PBE+D3(BJ) predicts that ordered In0.75Ga0.25Se0.5S0.5 (space group P3m1) (under 6 GPa pressure) has a (V − V0)/V0 of -12.45 %.
PBE predicts that Mg2Ag3In3 (space group P-6m2) (ε_biax = +2.4% in the (0001) plane) has a perpendicular strain ε⊥ along the (0001) normal of -2.016 %.
PBE+D3(BJ) gives ordered GaSe0.5S0.5 (space group P3m1) (ordered, space group P3m1, 0% unlike pairs) a total energy minus that of the P-6m2 configuration in which 33% of pairs are unlike of 0.222 meV/atom.
AM05 predicts that Cu6GaBi (space group P-6m2) (-1% biaxial strain in the (0001) plane) has a mean density of states in a window of roughly ±0.2 eV centred on EF of 0.306 states/eV per atom.
GFN1-xTB (tight binding) predicts that Sn2GeSi7 (space group Cm) (-2% biaxial strain in the (010) plane) has an E(ε) − E(0) of 8.816 meV/atom and a mean biaxial stress (tension positive) of -2.944 GPa.
PBE+D3(BJ) gives strontium nitride iodide (Sr2NI) (space group R-3m) a computed band gap of 1.91 eV.
PBE predicts that ordered Mg0.4Zn0.6O (space group R3m) (under 2 GPa pressure) has a unit-cell edge length a of 3.254 Å, a unit cell dimension c of 39.62 Å, a calculated density of 4.453 g cm⁻³, an average distance from each atom to its closest neighbor of 1.983 Å, a minimum first-shell distance around Mg of 1.975 Å and a longest Mg–X distance (X = first-shell neighbor) of 1.981 Å.
MACE-MPA-0 (machine-learned potential) predicts that Mg4HfSiO8 (space group C2/m) has an average volume per atom of 11.0 Å³ per atom.
r2SCAN gives BHfN2Cl (space group I-4m2) a ΔEf of -1.35 eV per atom.
PBEsol predicts that Al4N3P (space group P-43m) has a ΔEf of -0.96 eV per atom.
PBE0 gives ScGaZnO4 (space group R3m) a computed lowest direct bandgap of 4.891 eV.
PBEsol predicts that GaAl5As6 (space group Pm) (on the lattice of GaAl5P6) has an average distance from each atom to its closest neighbor of 2.366 Å and a mean distance d_avg of the 4 nearest atoms from the As site of 2.367 Å.
r2SCAN gives ordered Ta0.75Nb0.25C (space group P-6m2) (remark: doubtful) a mean density of states in a window of roughly ±0.2 eV centred on EF of 0.448 states/eV per atom.
PBEsol gives zinc-blende aluminum monophosphide (space group F-43m) (ε_biax = -2% in the (001) plane) an average volume per atom of 20.0 Å³ per atom.
SevenNet-0 (machine-learned potential) gives rock-salt titanium monosulphide an average volume per atom of 15.4 Å³ per atom. Measurements on TiS (R-3m) find a volume of 14.86 Å³/atom (diffraction).
PBEsol predicts that Cd2GeSiO6 (space group R3) (+0.8% uniaxial strain along [0001]) has a total (electronic + ionic) dielectric constant of 13.4.